DFT results

Compound	Symmetry	Case	measured	Functional	V/N [Å^3/atom]
Pd3Co	P63/mmc	-0.75% biaxial strain in the (0001) plane	-	MACE-MPA-0 (machine-learned potential)	14
Ca3CuN2O	P4/mmm	-	-	SevenNet-l3i5 (machine-learned potential)	15
O12 Sc6 Te1	R-3	at 4 GPa	-	PBEsol	11
CaC2-type YC2	-	-	volume = 13.95 Å³/atom (diffraction)	HSE06	14
VNbCN	C2/m	at 6 GPa	-	r2SCAN	10
BaGe4O9	P321	+1.6% biaxial strain in the (11-20) plane	unstrained BaGe4O9 (P3): volume = 13.17 Å³/atom (diffraction)	MACE-MPA-0 (machine-learned potential)	14
O8 Sb1 Ti3 Zn2	R-3m	+2% biaxial strain in the (10-10) plane	-	HSE06	12
In2 Pb1 Zr5	I4/mmm	-	-	PBEsol	22
Be2 Pb3 S3 Se2	Imm2	-	-	PBEsol	22
ordered Cd0.5Zn0.5PbO2	Imm2	at 7.5 GPa	-	SevenNet-l3i5 (machine-learned potential)	16
As4 Be1 Cd1 Pb2	I-4	-2.4% uniaxial strain along [110]	-	PBEsol	26
Cd1 In5 Pd2	Amm2	at 3 GPa	-	PET-OMAD-S (machine-learned potential)	20
Ga1 H6 Ru1	R-3	-	-	r2SCAN	8
Bi2 O7 Sr2	Imma	-	-	PBEsol	15
HgIn4Sb4S	R3m	-	-	PBEsol	33
cubic LaAlO3	Pm-3m	+2% biaxial strain in the (001) plane	unstrained LaAlO3 (Pm-3m): volume = 11.08 Å³/atom (diffraction)	PBEsol+D3(BJ)	11
BaB2O4	R3c	+2% uniaxial strain along [0001]	unstrained BaB2O4 (R3c): volume = 13.85 Å³/atom (173 K, diffraction)	PBEsol	14
Al3 Nb1 Pt3 Ti1	Pmm2	-	-	PET-OMat-S (machine-learned potential)	16
C6H7NTe3	P2_1/m	-	-	rVV10	14
ordered Si0.4Ge0.6	R3m	at 1.5 GPa	-	PBEsol	21
Mg2 O7 Sr1 Ti2	P1	Cm order with 67% unlike pairs	-	SevenNet-0 (machine-learned potential)	12
C1 Hf1 In1 Nb1	P-3m1	-	-	AM05	16
IrBiS	P213	-1.2% uniaxial strain along [001]	-	HSE06	19
Cl1 F4 N1 O1	I4cm	at 2 GPa	-	HSE06+D3	13
B20 RhSn	-	at 1.5 GPa	RhSn (P213) at ambient pressure: volume = 16.90 Å³/atom (diffraction)	BEEF-vdW	18
Cr3 Mo2 W6	C2/m	-	-	HSE06	15
ordered Hf2.5Zr0.5C2N	C2/m	-	-	r2SCAN	12
Ti6W5Ru	Immm	-	-	PBEsol	15
Cu4 Ir1 Ta1	F-43m	-	-	PBEsol	12
Co2 Fe3 Mn1 Ni2	Amm2	at 5 GPa	-	MACE-MPA-0 (machine-learned potential)	11
Al2 C1 Sr4	I4_1/amd	-	-	r2SCAN	31
ordered Ge0.5Si0.5C	R3m	at 1.5 GPa	-	GFN1-xTB (tight binding)	13